As measured, BTaO4 (I41/amd) has a = 6.213, c = 5.486 Å (zircon type). Within DFT-PBEsol, BTaO4 [I41/amd] is found to have a lattice constant a of 6.227 Å and a lattice constant c of 5.486 Å.
Within DFT-PBEsol, BaSrZrRuO6 [Pmmm] (remark: doubtful) is found to have a density of states within about 0.4 eV of the Fermi level of 0.372 states/eV per atom and a largest spin moment on one atom of 0.547 μB.
When WSSe (alloy, P63/mmc) is measured, the optical gap is 1.77 eV (1 layer, micro-photoluminescence peak). Within PBEsol+D3(BJ)-ATM, a sheet of WSSe [R3m] (1 layer) is found to have a theoretical smallest direct gap of 1.935 eV.
Experimentally, TiO2 (anatase, I41/amd) has an ionisation energy of 7.3 eV (valence band maximum relative to vacuum). Within PBE+U, the (110) surface of anatase TiO2 [I41/amd] (5.4 Å film) is found to have an ionization potential of 7.22 eV.